Q: What does DFT (PBEsol) give for Rb2Cd8As3P3 (P2/m) (remark: doubtful: it includes the strain energy of another functional's geometry)?
A: The ΔH_f is -0.18 eV/atom.

Q: What does DFT (PBE) give for Ti2TaNbO8 (Immm)?
A: The average distance d_avg from Ta to the 6 nearest atoms is 2.021 Å.

Task: estimate the DFT (PBE) result for the (110) surface of zinc-blende CdS (F-43m) (8.2 Å film).
Answer: ionization energy 5.97 eV
In the lab, CdS (phase not stated) shows an ionisation energy of 6.7 eV (single crystal, (110) face, 1x1 surface).

Task: estimate the DFT (PBE) result for LiGaSe2 (lithium gallium diselenide) (R3m).
Answer: wavenumber of the lowest-lying optical phonon at the Brillouin zone centre (negative if imaginary) 52.86 1/cm

Task: estimate the PET-OMat-S (machine-learned potential) result for the (100) surface of Te2Se (C2) (7.2 Å film).
Answer: surface energy 0.09 J m⁻²

Q: What does rVV10 give for an ultrathin sheet of Ge2SbInS5 (P3m1) (number of layers: 1)?
A: The mean NN distance is 2.692 Å, the geometric thickness (center to center of the outermost atoms) is 12.71 Å and the lattice parameter a is 3.904 Å.

Q: What does HSE06@PBE give for orthorhombic germanium(II) selenide?
A: The calculated energy gap is 1.14 eV.
When it is measured, the band gap is 1.16 eV (orthorhombic).

Q: What does DFT (PBEsol) give for the LaAu(010) surface (Cmcm) (t_film = 5.7 Å)?
A: The surface energy is 0.79 J m⁻².

Q: What does DFT (PBE) give for an ultrathin sheet of AlN (aluminium nitride) (P-6m2) (3-layer slab)?
A: The ionization energy is 5.04 eV.
Measurements on AlN (P63mc) find an ionisation energy of 9.5 eV (air-exposed epitaxial film, unchanged after sputter and anneal, synchrotron ARUPS).

Task: estimate the DFT (PBEsol) result for a v_Zn⁰ center (site 4 of 6) in Zn6S4SeTe (P3m1) (simulation box of 36 atoms).
Answer: mean outward relaxation of the nearest neighbours around the defect -0.257 Å and maximum change in position of a host atom 0.302 Å

Q: What does DFT (LDA) give for a Ni_Cr center in O3-type sodium thiochromite (R-3m) (on 1 of 7 sublattice sites) (remark: doubtful)?
A: The calculated widest band gap in the vicinity of the Fermi level is 0.363 eV.

Q: What does PBE+rVV10L give for the (010) surface of Ga (Cmce) (15.5 Å film) (remark: doubtful)?
A: The density of states within about 0.2 eV of the Fermi energy is 0.503 states/eV per atom.

Task: estimate the DFT (r2SCAN) result for the SrZn2AsSb(11-20) surface (P3m1) (t_film = 6.5 Å) (remark: doubtful: it includes the strain energy of another functional's geometry).
Answer: surface energy 0.54 J m⁻²

Q: What does DFT (PBEsol) give for Ga substituting for Si (next to 6 Co, 1 Pd and 6 Si) in Co3PdSi4 (R3) (25% Ga)?
A: The lattice parameter a is 6.357 Å, the lattice parameter c is 7.994 Å, the mean distance between the dopant and its 13 nearest neighbours is 2.623 Å and the per-atom volume change ΔV/V_0 is 2.667 %.

Q: What does LAK give for Al4SiO8 (C2/m)?
A: The calculated widest band gap in the vicinity of the Fermi level is 5.445 eV and the calculated E_gap (HOMO-LUMO) is 5.445 eV.
In experiments on Al4SiO8 (mullite, Pbam), the band gap is 7.7 eV (single crystal, 2:1-mullite).

Task: estimate the PBE+D3(BJ) result for the (010) surface of Al2O3 (Pnnm) (19.4 Å film).
Answer: electron affinity 4.18 eV
In experiments on Al2O3 (amorphous), the electron affinity is 3 eV.

Task: estimate the DFT (r2SCAN) result for a (110)-cut slab of CoFe (≈10 Å thick, Fe → Ga substitution at the outermost Fe sites).
Answer: density of states within about 0.2 eV of the Fermi energy 0.341 states/eV per atom, electron spin polarization in an energy window around E_F 1.87 % and maximum site-projected spin moment 3.041 μB

Task: estimate the PBE+D3(BJ) result for a P_Se center (site 4 of 6) in Hf4SSe6Te (Pm) (on 1 of 12 sublattice sites).
Answer: substitutional energy 1.70 eV

Q: What does DFT (r2SCAN) give for the Ga5P2As3(100) surface (Imm2) (t_film = 3.9 Å) (remark: doubtful: the k-points may have missed a band edge, or a crossing of bands)?
A: The calculated energy gap is 2.04 eV.
Experimentally, bulk GaAs0.6P0.4 (alloy, F-43m) has a band gap of 1.91 eV (300 K).

Q: What does LAK give for a v_N⁰ center (next to 6 Hf) in HfZrN2 (P-3m1) (simulation box of 32 atoms)?
A: The density of states within about 0.4 eV of the Fermi energy is 0.288 states/eV per atom.

Task: estimate the DFT (PBEsol) result for Eu3Zn6As5P (P31m).
Answer: maximum site-projected spin moment 6.714 μB and enthalpy of mixing ΔH_mix from the P-3m1 end members EuZn2P2 and EuZn2As2 2.006 meV per atom

Task: estimate the SevenNet-0 (machine-learned potential) result for Ce2Ni5Cu5 (Amm2).
Answer: K_0 129 GPa

Task: estimate the DFT (r2SCAN) result for a v_Ca⁰ center in cotunnite-type calcium dihydride (simulation box of 24 atoms).
Answer: mean outward relaxation of the nearest neighbours around the defect 0.422 Å and maximum change in position of a host atom 2.780 Å

Task: estimate the DFT (LDA) result for the 3C-carborundum(110) surface (4.6 Å film with H-terminated surfaces).
Answer: calculated minimum direct band gap 2.856 eV
In the lab, bulk SiC (3C, F-43m) shows a smallest direct gap of 6.0 eV (298 K).